Relaxed structures from a DFT study of Fe on Sr's site in SrTiO3 (Pm-3m)

They can include metastable forms and reference structures, such as a clean host or a free molecule. Learned potentials proposed many of the starting structures, and made any amorphous part.

A periodic cell (FeO36Sr11Ti12, atomic moments summing to 3.9 μB), relaxed in r2SCAN with forces of up to 0.11 eV/Å left:
60
Lattice="3.9067 7.8133 3.9067 3.9067 3.9067 -7.8133 -3.9067 7.8133 -3.9067" pbc="T T T"
O 1.98 7.797 -9.739
O 0.002 9.719 -9.691
O 2.015 11.721 -9.704
Sr 0.001 11.73 -7.881
O 1.875 5.924 -7.779
O 1.967 9.758 -7.794
O 1.954 13.685 -7.797
Ti 1.998 5.832 -5.929
O -0.007 9.735 -5.873
Ti -1.923 9.804 -5.897
Ti 1.945 9.75 -5.907
O 3.921 9.799 -5.858
O 3.917 13.642 -5.864
O 0 13.674 -5.851
Ti 1.922 13.667 -5.915
Ti 5.808 13.72 -5.891
O 1.905 3.911 -5.782
O -0.008 5.895 -5.831
O 3.918 5.908 -5.82
O 1.979 7.826 -5.814
O 1.935 11.718 -5.839
O 1.958 15.616 -5.826
O -2.015 7.812 -5.731
O 5.93 11.721 -5.74
O -1.895 5.791 -3.868
O 1.947 5.863 -3.883
Sr -0.017 7.804 -3.943
Sr 3.891 7.802 -3.938
O 5.811 9.711 -3.879
O -1.855 9.84 -3.875
O 1.943 9.785 -3.892
Sr 0.012 11.729 -3.933
Sr 3.937 11.706 -3.943
O 1.957 13.688 -3.873
Sr 3.896 15.634 -3.935
Ti -2 5.898 -2.02
Ti 1.911 5.862 -2.001
Ti -1.973 9.728 -2.028
Ti 1.936 9.76 -1.991
Ti 5.876 9.797 -2.027
Ti 2.011 13.634 -1.981
O 1.94 3.897 -1.943
O 0.012 5.853 -1.914
O 1.953 7.815 -1.942
O 0.018 9.774 -1.9
O 3.902 9.761 -1.947
O -1.923 11.737 -1.932
O 1.947 11.729 -1.934
O 0.009 13.729 -1.851
O 0.008 1.896 -1.814
Sr 3.909 7.82 -0.164
Sr -0.027 3.882 -0.039
O 1.989 5.879 0.026
Sr -0.017 7.811 -0.028
O 2.001 9.75 0.034
O 5.821 9.74 0.044
Sr -0.029 11.744 -0.038
Sr 3.904 11.713 -0.03
Ti 1.917 5.808 1.913
Fe 3.903 7.805 2.844

A periodic cell (FeO36Sr11Ti12, charge +2, atomic moments summing to 3.8 μB), relaxed in r2SCAN with forces of up to 0.30 eV/Å left:
60
Lattice="3.9067 7.8133 3.9067 3.9067 3.9067 -7.8133 -3.9067 7.8133 -3.9067" pbc="T T T"
Fe -0.04 11.73 -10.501
O 1.82 9.902 -7.893
O 1.889 13.519 -7.877
Sr -0.026 7.802 -7.763
Sr 3.922 11.722 -7.771
Sr -0.026 11.702 -7.52
O 3.88 17.775 -6.162
O 2.142 3.902 -5.977
O 3.885 5.652 -6.035
O 1.999 7.794 -5.976
O 3.864 9.789 -5.985
O 2.024 15.638 -5.977
O -1.937 7.798 -5.862
O 3.879 13.637 -5.891
Ti 1.832 5.95 -5.844
O 5.738 7.779 -5.789
Ti -1.986 9.729 -5.774
O -0.007 9.734 -5.828
Ti 1.961 9.783 -5.814
Ti 5.845 9.822 -5.781
O 1.909 11.716 -5.771
Ti 5.898 13.612 -5.792
Ti 1.996 13.653 -5.806
O 5.764 15.654 -5.805
O 1.949 5.894 -3.973
O 5.811 13.645 -3.954
O 2.054 17.554 -3.986
Sr 0.013 3.888 -3.863
Sr -0.044 7.831 -3.889
Sr 3.873 7.81 -3.863
O 1.994 9.651 -3.934
O 5.668 9.78 -3.946
O -1.939 9.9 -3.937
Sr 0.003 11.735 -3.878
Sr 3.879 11.726 -3.902
O 1.92 13.758 -3.942
O -2.185 7.81 -2.26
O 1.915 11.69 -2.092
O 1.919 3.925 -2.035
O 3.9 5.894 -1.977
O -0.039 9.701 -1.987
O -0.04 13.587 -1.95
O 3.908 13.607 -2.014
Ti -1.881 5.772 -1.927
O -0.037 5.93 -1.929
Ti 1.993 5.874 -1.882
O 1.967 7.816 -1.905
Ti 5.77 9.666 -1.932
Ti 1.948 9.783 -1.9
O 3.915 9.816 -1.889
Ti -1.89 9.857 -1.917
Ti 1.863 13.691 -1.878
Sr 0.033 3.884 0.012
O 1.97 5.77 -0.017
O 1.894 9.856 -0.031
Sr 0.034 11.729 0.019
O 2.056 13.51 -0.049
Sr 3.889 7.787 0.093
O 1.913 7.808 1.816
O 3.89 9.819 1.841

A periodic cell (FeO78Sr25Ti26, charge -1, atomic moments summing to 3 μB), relaxed in r2SCAN with forces of up to 0.11 eV/Å left:
130
Lattice="11.72 3.9067 0 0 11.72 -3.9067 3.9067 0 11.72" pbc="T T T"
O 7.85 9.755 -2.087
Ti 1.92 9.794 -1.986
O 9.771 11.721 -1.964
O 11.76 13.607 -1.997
O 2.008 7.811 -1.946
Ti 5.85 9.769 -1.95
Ti 9.768 9.77 -1.947
O 2.014 11.723 -1.898
O 5.925 11.724 -1.934
O 7.855 13.722 -1.857
Ti 9.768 13.651 -1.92
O 3.947 9.776 -1.834
O 11.751 9.775 -1.8
O 1.907 2.009 0.005
Sr 3.894 3.898 0.001
Sr 7.666 3.895 0.003
Fe 10.647 3.875 0.009
O 10.006 5.827 0.006
O 2.131 5.859 0.006
O 5.748 5.859 0.004
Sr 3.913 7.823 -0.01
Sr 7.816 7.825 0.003
Sr 11.739 7.799 0.006
O 1.892 9.761 0.012
O 6.012 9.764 0.002
O 9.66 9.789 0.005
Sr 3.919 11.715 0.006
Sr 7.811 11.721 0.012
Sr 11.755 11.716 0.008
O 9.897 13.669 0.009
O 3.941 1.935 1.843
O 7.855 5.813 1.798
O 11.751 9.732 1.815
O 7.845 13.655 1.838
Ti 1.916 1.922 1.936
O 9.89 3.909 1.948
O 9.76 7.812 1.937
O 3.94 9.738 1.864
Ti 1.969 9.76 1.934
Ti 9.783 9.778 1.949
Ti 5.834 1.946 1.969
O 2.03 3.915 1.968
O 5.86 3.909 1.951
Ti 1.971 5.845 1.97
Ti 5.871 5.87 1.961
Ti 9.779 5.887 1.974
O 1.956 7.814 1.959
O 5.932 7.81 1.951
Ti 5.88 9.777 1.972
O 2.003 11.72 1.96
O 5.868 11.72 1.952
O 9.829 11.721 1.973
Ti 9.784 13.677 1.96
O 3.942 5.898 2.105
O 11.76 5.944 2.148
O 7.851 9.798 2.075
O 11.747 13.698 2.06
O 2.123 1.958 3.921
O 5.776 1.958 3.91
Sr 3.921 3.901 3.909
Sr 7.812 3.908 3.918
Sr 11.742 3.901 3.89
O 6.042 5.86 3.905
O 9.647 5.86 3.91
Sr 3.933 7.824 3.912
Sr 7.821 7.842 3.926
Sr 11.747 7.83 3.931
O 5.799 9.76 3.899
O 9.934 9.752 3.909
O 13.558 9.774 3.913
Sr 3.925 11.717 3.93
Sr 7.822 11.722 3.916
Sr 11.733 11.718 3.91
O 9.691 13.682 3.913
O 13.792 13.678 3.912
O 11.747 5.843 5.726
O 3.937 5.865 5.711
O 7.854 9.768 5.745
Ti 13.694 5.854 5.842
O 5.938 11.724 5.809
O 9.816 11.723 5.847
Ti 13.675 13.648 5.834
O 11.76 13.702 5.78
Ti 5.877 1.967 5.892
O 5.899 3.908 5.858
O 9.784 3.906 5.865
Ti 5.877 5.89 5.866
Ti 9.782 5.856 5.863
O 5.912 7.809 5.853
O 9.807 7.81 5.872
O 13.699 7.813 5.865
O 3.947 9.709 5.913
Ti 5.825 9.811 5.898
Ti 9.76 9.764 5.859
Ti 13.682 9.76 5.878
O 13.688 11.721 5.875
Ti 9.743 13.663 5.864
O 3.935 1.964 6.007
O 7.846 5.856 6.011
O 11.755 9.766 6.01
O 6.031 1.958 7.809
Sr 3.939 3.928 7.804
Sr 7.817 3.904 7.832
Sr 11.727 3.9 7.809
O 5.742 5.869 7.813
O 9.949 5.859 7.821
O 13.55 5.851 7.825
Sr 3.923 7.839 7.819
Sr 7.827 7.82 7.817
Sr 11.731 7.821 7.809
O 6.042 9.725 7.814
O 9.676 9.782 7.818
O 13.858 9.76 7.822
Sr 7.784 11.723 7.817
Sr 11.706 11.721 7.819
O 9.897 13.658 7.818
O 13.661 13.703 7.819
O 3.945 2.015 9.579
O 7.85 5.863 9.62
Ti 13.686 5.884 9.744
Ti 5.819 1.935 9.802
O 5.902 3.916 9.76
O 9.791 3.908 9.779
O 13.773 3.908 9.794
Ti 5.87 5.868 9.777
Ti 9.772 5.861 9.76
O 9.809 7.811 9.77
O 13.7 7.811 9.794
O 7.848 1.953 9.881
O 11.761 5.84 9.931

A periodic cell (FeO78Sr25Ti26, charge -1, atomic moments summing to 3 μB), relaxed in r2SCAN:
130
Lattice="11.72 3.9067 0 0 11.72 -3.9067 3.9067 0 11.72" pbc="T T T"
O 2.045 7.816 -1.974
Ti 9.744 9.761 -1.956
O 3.845 9.91 -2.045
O 1.702 11.718 -1.99
O 5.934 11.714 -1.973
Ti 9.787 13.685 -1.985
O 7.757 13.79 -1.996
O 5.67 7.813 -1.948
O 7.76 9.633 -1.882
Ti 1.922 9.745 -1.929
Ti 5.837 9.761 -1.945
O 9.582 11.709 -1.945
O 11.661 13.487 -1.836
O 1.886 1.93 -0.001
O 5.776 1.961 -0.004
Sr 3.903 3.907 0.002
Sr 7.824 3.906 0.002
O 5.859 5.841 -0.001
O 1.838 5.865 -0.002
O 9.623 5.905 0.007
Sr 3.879 7.806 0.012
Sr 7.787 7.799 0.005
Sr 11.687 7.786 -0.001
O 1.987 9.78 -0.007
O 5.731 9.775 -0.005
O 9.789 9.759 0.005
Sr 3.879 11.722 0.009
Sr 7.79 11.723 -0.018
Sr 11.671 11.692 0.019
O 9.649 13.66 0.008
O 2.044 3.901 1.942
Ti 9.788 5.815 1.922
Ti 1.928 5.861 1.943
O 3.855 5.982 1.891
O 5.931 7.813 1.939
O 7.764 9.899 1.877
Ti 9.731 13.653 1.929
O 11.673 13.799 1.879
O 3.845 1.801 1.97
Ti 1.932 1.97 1.98
Ti 5.86 1.962 1.954
O 5.672 3.899 1.967
O 9.789 3.899 2.008
O 7.754 5.736 2.009
Ti 5.85 5.857 1.959
O 11.66 6.041 1.972
O 1.779 7.813 1.95
O 9.577 7.816 1.965
O 3.863 9.64 2.024
O 11.673 9.63 2.024
Ti 9.731 9.732 1.952
Ti 1.916 9.77 1.978
Ti 5.827 9.766 1.954
O 2.035 11.718 1.962
O 5.678 11.716 1.961
O 9.849 11.715 1.967
O 7.763 13.538 2.004
O 1.882 1.936 3.904
O 5.845 1.936 3.903
Sr 3.874 3.913 3.914
Sr 7.792 3.901 3.897
Sr 11.683 3.906 3.887
O 1.971 5.851 3.906
O 5.747 5.868 3.907
O 9.748 5.863 3.916
Sr 3.86 7.802 3.903
Sr 7.786 7.781 3.894
Sr 11.679 7.807 3.921
O 5.903 9.758 3.904
O 9.639 9.758 3.913
Sr 3.87 11.724 3.925
Sr 7.797 11.712 3.903
Sr 11.691 11.727 3.911
O 9.762 13.671 3.907
O 13.549 13.666 3.9
O 3.852 9.82 5.735
O 3.864 2.077 5.823
O 5.938 3.899 5.843
Ti 9.729 5.843 5.843
O 7.765 5.97 5.818
Ti 5.829 9.733 5.84
O 11.671 9.864 5.789
Ti 9.777 13.678 5.847
Ti 5.825 1.945 5.857
O 9.595 3.901 5.865
O 3.862 5.74 5.922
O 11.673 5.736 5.891
Ti 5.828 5.844 5.867
Ti 13.639 5.862 5.883
O 5.71 7.805 5.873
O 9.828 7.81 5.864
O 13.51 7.806 5.856
Ti 9.741 9.753 5.857
Ti 13.641 9.778 5.852
O 5.877 11.713 5.87
O 9.623 11.714 5.856
O 13.726 11.706 5.855
O 11.672 13.55 5.905
Ti 13.687 13.711 5.886
O 7.76 9.668 5.953
O 5.776 1.958 7.811
Sr 3.856 3.906 7.818
Sr 7.796 3.906 7.806
Sr 11.683 3.904 7.806
O 5.867 5.841 7.811
O 9.67 5.862 7.814
O 13.659 5.86 7.812
Sr 3.869 7.828 7.811
Sr 7.797 7.794 7.812
Sr 11.703 7.804 7.824
O 5.674 9.789 7.809
O 9.792 9.756 7.813
O 13.561 9.762 7.814
Fe 4.959 11.735 7.767
Sr 7.94 11.726 7.808
Sr 11.714 11.718 7.812
O 13.634 13.616 7.814
Ti 5.842 1.979 9.741
O 7.757 2.046 9.742
O 13.462 3.9 9.724
O 11.664 5.983 9.718
O 15.581 9.893 9.702
O 3.851 1.861 9.774
O 5.695 3.905 9.776
O 9.83 3.901 9.757
O 7.761 5.731 9.82
Ti 13.692 5.827 9.804
Ti 5.842 5.857 9.764
Ti 9.763 5.861 9.767
O 13.745 7.813 9.765

A periodic cell (FeO36Sr11Ti12, charge +1, atomic moments summing to 4.8 μB), relaxed in r2SCAN with forces of up to 0.27 eV/Å left:
60
Lattice="3.9067 7.8133 3.9067 3.9067 3.9067 -7.8133 -3.9067 7.8133 -3.9067" pbc="T T T"
O 1.965 11.728 -9.714
Ti 2.028 13.773 -9.677
O -0.04 9.79 -9.631
O 2.088 9.679 -7.874
O 1.71 13.764 -7.854
Sr 0.018 11.708 -7.819
O 3.892 5.503 -6.283
O 3.849 13.661 -6.067
O -0.015 9.685 -6.01
Ti -1.928 9.751 -5.965
O 1.885 11.707 -5.989
Ti 1.97 5.807 -5.901
O 5.807 11.704 -5.861
O 2.063 7.759 -5.831
Ti 2.003 9.78 -5.842
O 3.874 9.813 -5.759
Ti 1.987 13.698 -5.85
O 1.935 15.614 -5.793
O -0.056 5.921 -5.69
O 2.15 5.771 -3.985
Sr 0.016 11.708 -3.953
O 5.593 13.775 -3.965
O -2.334 6.268 -3.923
Sr 0.148 7.804 -3.94
Sr 3.889 7.864 -3.87
O -1.845 9.485 -3.937
O 5.919 9.622 -3.949
O 1.815 9.854 -3.93
Sr 3.927 11.713 -3.925
O 2.079 13.563 -3.919
Sr 3.896 15.639 -3.927
Fe -3.052 8.034 -3.541
O -0.04 5.812 -2.228
O -0.066 13.563 -2.192
O 1.878 7.808 -2.061
O 3.861 9.724 -2.094
O 1.857 15.624 -2.138
Ti 5.914 9.808 -2.02
O 5.673 11.691 -2.035
Ti 1.949 13.704 -1.986
O 1.964 3.868 -1.868
Ti -1.903 5.796 -1.923
Ti 1.982 5.855 -1.939
Ti 2.006 9.782 -1.909
O -0.038 1.98 -1.828
O 3.867 5.875 -1.816
O -0.041 9.855 -1.823
O 1.966 11.762 -1.786
O 1.747 5.918 -0.055
Sr 0.004 3.876 -0.013
Sr 0.03 7.816 0.001
Sr 3.911 7.822 -0.017
O 2.058 9.659 -0.026
O 5.715 9.842 -0.026
Sr 3.952 11.68 -0.023
Sr 0.038 11.789 0.013
O 1.791 3.867 1.792
O 1.901 11.745 1.758
Ti 1.999 5.901 1.954
Ti 2.005 9.716 1.988

A periodic cell (FeO36Sr11Ti12, charge +2, net moment 4 μB), relaxed in HSE06 with forces of up to 0.17 eV/Å left:
60
Lattice="3.9067 7.8133 3.9067 3.9067 3.9067 -7.8133 -3.9067 7.8133 -3.9067" pbc="T T T"
O 1.398 11.728 -9.974
Ti 1.954 9.694 -9.741
Ti 2.033 13.782 -9.659
O -1.813 9.835 -7.867
O 2.507 5.673 -7.808
Sr -0.013 7.837 -7.807
O 1.809 9.845 -7.848
O 2.118 13.632 -7.838
Sr 0.019 11.753 -7.732
Fe 3.91 4.683 -7.049
O 2.484 3.914 -6.076
O 3.897 17.238 -5.955
O 1.788 7.788 -5.945
O 3.858 9.673 -5.946
Ti -1.973 9.801 -5.944
O 2.01 11.705 -5.862
O 5.731 11.692 -5.923
O 1.819 15.61 -5.873
Ti 1.861 5.96 -5.759
Ti 1.991 9.813 -5.834
Ti 2.05 13.669 -5.77
O -0.1 9.852 -5.679
O 3.936 13.747 -5.68
O 3.896 6.064 -5.642
O 5.75 9.675 -3.952
O 1.861 13.637 -3.951
Sr -0.021 3.913 -3.891
O 1.794 5.786 -3.945
Sr -0.079 7.829 -3.904
O -2.508 9.558 -3.915
O 2.039 9.728 -3.936
Sr 3.96 11.697 -3.926
Sr 0.041 11.774 -3.913
Sr 3.92 7.848 -3.844
O 3.983 13.469 -2.151
O 3.862 5.762 -2.053
O -0.097 9.587 -2.148
O 2.096 15.572 -2.058
O 2.061 7.801 -1.977
Ti 6.01 9.692 -2.004
Ti 2.04 9.823 -1.992
O -1.841 11.69 -2.041
O 1.81 11.658 -2.006
O -0.003 13.709 -1.963
O -1.809 3.877 -1.879
O 1.789 3.863 -1.899
Ti 2 5.914 -1.892
O -0.103 6.071 -1.892
O 3.919 9.925 -1.894
Ti 1.885 13.745 -1.888
O 2.078 13.569 -0.058
Sr 0.031 3.988 0.029
O 1.978 5.864 -0.037
Sr 0.058 7.807 0.022
Sr 3.945 7.777 -0.045
O 1.783 9.767 -0.018
Sr 0.073 11.711 -0.019
O 3.889 9.667 1.585
Ti 2.083 9.712 1.862
Ti 2.016 5.928 2.012

A periodic cell (FeO36Sr11Ti12, charge +1, net moment 5 μB), relaxed in HSE06 with forces of up to 0.15 eV/Å left:
60
Lattice="3.9067 7.8133 3.9067 3.9067 3.9067 -7.8133 -3.9067 7.8133 -3.9067" pbc="T T T"
O 1.533 11.69 -9.929
Ti 1.954 9.775 -9.734
O -1.831 9.807 -7.877
O 1.816 9.802 -7.852
O 2.092 13.639 -7.854
O 2.358 5.723 -7.848
Sr -0.007 7.847 -7.811
Sr 0.011 11.738 -7.728
Fe 3.906 4.624 -7.09
O 2.339 3.883 -6.036
O 3.869 9.668 -5.957
O 3.896 17.281 -5.954
O 1.802 7.782 -5.931
Ti -1.969 9.78 -5.855
O 2.006 11.696 -5.883
O 5.735 11.681 -5.928
O 1.823 15.593 -5.883
Ti 1.846 5.947 -5.774
Ti 1.998 9.82 -5.818
Ti 5.916 9.844 -5.783
Ti 2.034 13.702 -5.778
O 3.896 5.994 -5.722
O -0.084 9.849 -5.711
O 3.921 13.739 -5.72
O 1.805 5.8 -3.955
O -2.374 9.604 -3.956
O 5.743 9.67 -3.96
O 1.856 13.632 -3.957
Sr -0.011 3.909 -3.873
Sr -0.056 7.831 -3.892
Sr 3.922 7.838 -3.857
O 2.037 9.737 -3.949
Sr 3.962 11.709 -3.911
Sr 0.043 11.764 -3.901
O 3.867 5.759 -2.065
O -0.071 9.603 -2.139
O 3.956 13.494 -2.141
O 2.089 15.576 -2.065
O 2.054 7.798 -1.996
Ti 5.995 9.762 -1.958
O -1.859 11.679 -2.041
O 1.825 11.672 -2.014
O 0 13.701 -1.958
O -1.83 3.864 -1.93
O 1.798 3.877 -1.933
Ti 2.002 5.896 -1.889
O -0.083 6.039 -1.888
Ti 2.037 9.811 -1.943
Ti -1.858 9.86 -1.867
O 3.91 9.903 -1.896
Ti 1.891 13.73 -1.886
O 2.08 13.581 -0.063
Sr 0.024 3.989 0.024
O 1.991 5.858 -0.045
Sr 0.06 7.825 0.037
Sr 3.946 7.802 -0.02
O 1.803 9.754 -0.046
Sr 0.075 11.72 0.012
O 3.891 9.673 1.631
Ti 2.079 9.758 1.954

A periodic cell (FeO36Sr11Ti12, net moment 4 μB), relaxed in HSE06 with forces of up to 0.13 eV/Å left:
60
Lattice="3.9067 7.8133 3.9067 3.9067 3.9067 -7.8133 -3.9067 7.8133 -3.9067" pbc="T T T"
O 2.043 11.686 -9.656
O 0.039 9.692 -9.626
Sr -0.019 11.708 -7.856
O 2.086 9.662 -7.798
O 1.795 13.743 -7.841
O 3.941 5.708 -6.227
O 0.057 9.75 -5.976
O 3.938 13.628 -6.002
Ti 1.922 9.801 -5.938
O 1.972 11.706 -5.944
Ti 1.886 13.694 -5.891
Ti 5.794 13.75 -5.913
Ti 1.877 5.915 -5.819
Ti -1.989 9.738 -5.837
O 3.962 9.825 -5.766
Ti 5.836 9.791 -5.785
O 0.053 5.83 -5.739
O 2.051 7.791 -5.745
O 0.028 13.665 -5.748
O 1.985 15.59 -5.746
O 6.031 11.695 -5.504
O 2.126 5.733 -3.95
O 1.86 2.066 -3.896
O -1.984 5.897 -3.906
Sr -0.02 7.817 -3.916
Sr 3.888 7.847 -3.872
O 5.927 9.519 -3.9
O -1.682 9.702 -3.915
O 1.888 9.847 -3.882
Sr -0.01 11.719 -3.929
Sr 3.844 11.744 -3.9
Fe 7.189 12.339 -3.917
O 2.073 13.563 -3.902
O 5.711 13.817 -3.906
Sr 3.868 15.64 -3.923
O 5.937 11.682 -2.17
O 0.053 5.845 -2.058
O 1.983 7.798 -2.066
O 0.035 13.576 -2.075
O 2.037 15.604 -2.085
Ti -2.027 5.938 -2.042
Ti -1.985 9.777 -2.036
Ti 1.929 9.771 -2
O 3.948 9.765 -2.027
Ti 5.844 9.792 -1.984
Ti 1.869 13.696 -1.965
Ti 1.911 5.855 -1.912
O 1.979 3.907 -1.846
O 0.038 9.764 -1.815
O 2 11.69 -1.837
O 0.058 1.9 -1.719
Sr -0.023 3.962 -0.026
O 1.889 6.011 0.018
Sr -0.043 7.823 -0.047
Sr 3.909 7.814 0.007
Sr -0.034 11.726 -0.043
Sr 3.878 11.729 -0.009
O 2.107 9.598 0.053
O 1.919 3.867 1.84
O 2.011 11.683 1.841

A periodic cell (FeO36Sr11Ti12, charge -1, net moment 3 μB), relaxed in HSE06 with forces of up to 0.14 eV/Å left:
60
Lattice="3.9067 7.8133 3.9067 3.9067 3.9067 -7.8133 -3.9067 7.8133 -3.9067" pbc="T T T"
O 0.037 9.686 -9.611
O 2.024 11.695 -9.634
O 2.101 9.672 -7.811
Sr -0.011 11.687 -7.848
O 1.769 13.755 -7.827
O 3.951 5.773 -6.174
O 3.94 13.653 -6.055
O 0.051 9.768 -6.009
Ti 1.927 5.876 -5.877
Ti 1.936 9.748 -5.933
O 1.98 11.731 -5.95
Ti 1.891 13.663 -5.912
Ti -2.005 9.732 -5.833
O -0.001 5.811 -5.724
O 2.036 7.853 -5.729
O 3.949 9.824 -5.741
O 0.024 13.661 -5.706
O 1.971 15.595 -5.728
O 6.006 11.698 -5.555
O 5.662 13.845 -3.953
O 1.831 2.062 -3.875
O 2.134 5.729 -3.87
O -2.008 5.92 -3.899
Sr 0.007 7.789 -3.948
Sr 3.904 7.85 -3.908
O 5.945 9.533 -3.889
O -1.641 9.692 -3.902
O 1.849 9.876 -3.869
Sr -0.004 11.722 -3.939
Sr 3.837 11.722 -3.93
Fe 7.07 12.292 -3.865
O 2.092 13.562 -3.897
Sr 3.857 15.644 -3.924
O 0.045 5.861 -2.058
O 1.987 7.806 -2.054
O 3.947 9.769 -2.059
O 5.942 11.664 -2.139
O 0.03 13.576 -2.082
O 2.037 15.608 -2.083
Ti 1.927 5.848 -1.994
Ti -2.019 5.942 -2.046
Ti -1.986 9.773 -2.049
Ti 1.919 9.766 -1.99
Ti 5.848 9.758 -2.008
Ti 1.929 13.691 -1.966
O 1.959 3.9 -1.807
O 0.04 9.763 -1.758
O 1.991 11.687 -1.814
O 0.052 1.895 -1.664
Sr -0.016 11.75 -0.057
Sr -0.006 3.967 -0.03
Sr -0.025 7.808 -0.043
Sr 3.915 7.79 0.004
O 2.162 9.598 0.049
Sr 3.889 11.719 -0.035
O 1.868 6.01 0.054
O 1.934 3.867 1.839
O 2.03 11.698 1.816
Ti 1.89 9.852 1.89
Ti 1.968 5.899 1.964

A periodic cell (FeO36Sr11Ti12, charge -2), relaxed in HSE06 with forces of up to 0.15 eV/Å left:
60
Lattice="3.9067 7.8133 3.9067 3.9067 3.9067 -7.8133 -3.9067 7.8133 -3.9067" pbc="T T T"
O 1.93 7.809 -9.694
O 0.002 9.733 -9.664
O 1.969 15.643 -9.709
Sr -0.026 11.705 -7.861
Sr 3.886 7.823 -7.808
O 1.982 9.78 -7.766
O 1.978 13.65 -7.777
O 1.849 5.933 -7.749
Ti 1.928 5.827 -5.929
Ti -2.031 9.681 -5.882
O 0.02 9.774 -5.873
Ti 1.909 9.752 -5.905
O 0.006 13.655 -5.885
Ti 1.977 13.655 -5.937
O 1.987 15.612 -5.865
O 1.918 3.904 -5.752
O 0.015 5.852 -5.817
O 3.92 5.917 -5.785
O 1.972 7.828 -5.807
O 3.927 9.788 -5.835
O 1.952 11.727 -5.797
O 3.906 13.636 -5.843
O 5.884 11.722 -5.724
O -1.865 7.801 -5.634
Sr 3.894 7.82 -3.967
Sr -0.019 11.721 -3.958
Sr 3.894 15.619 -3.96
O 1.928 5.872 -3.872
Sr 0.005 7.799 -3.893
O 1.93 9.783 -3.876
Sr 3.89 11.717 -3.922
O -1.859 5.741 -3.834
O 5.798 9.712 -3.848
O -1.83 9.878 -3.844
O 1.931 13.725 -3.84
Ti 1.918 5.803 -2.017
Ti -1.997 5.875 -2.027
O 1.927 7.821 -1.955
Ti -2.018 9.73 -2.042
Ti 1.907 9.794 -1.994
O 3.906 9.784 -1.965
Ti 5.886 9.813 -2.043
Ti 1.903 13.724 -1.965
O 1.953 3.92 -1.945
O 0.015 5.84 -1.878
O -1.874 7.812 -1.887
O 0.024 9.783 -1.87
O 1.947 11.72 -1.935
O 0.004 13.677 -1.79
O -0.012 2.016 -1.75
Sr 3.906 7.813 -0.395
Sr 0.007 7.798 -0.041
Sr -0.01 11.72 -0.014
Sr 3.879 11.702 -0.046
O 2.014 5.883 0.051
O 5.803 9.702 0.063
O 2.017 9.755 0.061
Ti 1.964 5.867 1.943
Ti 1.992 9.739 1.963
Fe 3.976 7.857 2.217

A periodic cell (FeO36Sr11Ti12, charge -2, net moment 2 μB), relaxed in HSE06:
60
Lattice="3.9067 7.8133 3.9067 3.9067 3.9067 -7.8133 -3.9067 7.8133 -3.9067" pbc="T T T"
O 1.932 7.834 -9.706
O 0.002 9.73 -9.66
Sr -0.003 11.713 -7.876
Sr 3.882 7.818 -7.827
O 1.991 9.805 -7.782
O 1.969 13.658 -7.79
Ti 1.973 5.837 -5.903
Ti 1.932 9.739 -5.907
Ti -1.959 9.758 -5.884
O 0.014 9.785 -5.885
Ti 1.965 13.67 -5.925
Ti 5.861 13.689 -5.855
O 3.976 5.906 -5.799
O 1.961 7.87 -5.843
O 3.928 9.781 -5.832
O 1.964 11.737 -5.806
O 5.861 11.712 -5.812
O 3.893 13.671 -5.85
O 1.956 15.604 -5.845
O 1.903 3.842 -5.733
O -1.945 7.803 -5.739
Sr 0.01 11.718 -3.95
O -1.911 5.779 -3.856
O 1.945 5.898 -3.878
Sr -0.017 7.802 -3.921
Sr 3.907 7.815 -3.94
O 5.821 9.726 -3.868
O -1.859 9.848 -3.878
O 1.932 9.768 -3.88
Sr 3.93 11.711 -3.94
O 1.934 13.702 -3.862
O 5.798 13.704 -3.889
Sr 3.895 15.618 -3.949
O 1.984 3.929 -1.968
Ti 1.919 5.827 -2.007
Ti -2.007 5.869 -2.02
O 3.91 5.865 -1.952
Ti -2.005 9.716 -2.027
O 3.886 9.747 -1.951
Ti 1.927 9.757 -1.988
Ti 5.879 9.823 -2.021
Ti 1.997 13.651 -1.98
O 0.002 2.027 -1.854
O 0.018 5.838 -1.918
O -1.883 7.81 -1.912
O 1.943 7.811 -1.92
O 0.029 9.761 -1.89
O -1.907 11.739 -1.911
O 1.925 11.713 -1.942
O -0.002 13.722 -1.876
O 3.857 13.658 -1.916
Sr 3.909 7.795 -0.238
O 1.981 5.853 0.034
Sr -0.001 7.81 -0.035
O 2.002 9.771 0.043
Sr -0.017 11.725 -0.032
Sr 3.889 11.692 -0.032
O 5.798 9.682 0.056
Ti 1.941 5.822 1.925
Fe 3.902 7.892 2.742

A periodic cell (FeO36Sr11Ti12, charge -2, net moment 4 μB), relaxed in HSE06 with forces of up to 0.13 eV/Å left:
60
Lattice="3.9067 7.8133 3.9067 3.9067 3.9067 -7.8133 -3.9067 7.8133 -3.9067" pbc="T T T"
O -0.05 10.09 -9.908
Ti 1.974 9.775 -9.742
Sr -0.006 7.815 -7.784
O 1.827 9.648 -7.792
Sr 0.013 11.727 -7.765
O 1.93 13.84 -7.843
O 5.658 7.764 -6.042
O 1.801 11.735 -5.98
O 5.654 15.612 -6.022
O 3.894 5.562 -5.898
Ti 1.996 5.809 -5.89
O -0.047 6.035 -5.852
Ti -1.951 9.745 -5.871
Ti 1.999 9.742 -5.867
O 3.871 9.901 -5.93
O 3.871 13.515 -5.907
O -0.049 9.616 -5.773
Ti 1.982 13.703 -5.837
Ti 5.89 13.715 -5.827
O 2.128 15.634 -5.759
O 2.097 7.843 -5.747
O -1.992 6.061 -3.959
O 5.75 9.595 -3.954
Sr 3.916 11.741 -3.958
O 5.786 13.813 -3.993
O 2.016 2.072 -3.921
Sr 0.026 3.919 -3.916
O 1.962 5.715 -3.855
Sr 0.069 7.827 -3.908
Sr 3.891 7.822 -3.889
O -2.121 9.446 -3.933
O 1.983 9.888 -3.907
Sr 0.053 11.756 -3.937
O 1.961 13.551 -3.934
Fe -3.159 7.76 -3.323
O 1.81 15.612 -2.198
O -0.039 2.125 -2.086
O 1.787 7.812 -2.057
O 0.019 5.682 -1.958
Ti 1.942 5.864 -1.96
O 3.908 5.999 -1.954
Ti 5.875 9.854 -2
O -0.032 9.956 -2.048
O 5.523 11.655 -2.035
O -0.036 13.472 -2.006
O 3.872 9.571 -1.922
Ti -1.909 9.828 -1.911
Ti 1.991 9.799 -1.938
Ti 1.975 13.738 -1.944
O 2.08 3.851 -1.781
O -1.72 7.849 -1.774
O 2.101 11.73 -1.846
O 1.874 9.664 -0.058
Sr -0.005 3.889 -0.023
O 1.949 5.955 -0.014
Sr 0.048 7.82 0.028
Sr 3.882 7.835 -0.01
Sr 0.001 11.768 -0.005
Ti 2.015 5.939 1.966
O 2.026 7.788 1.975
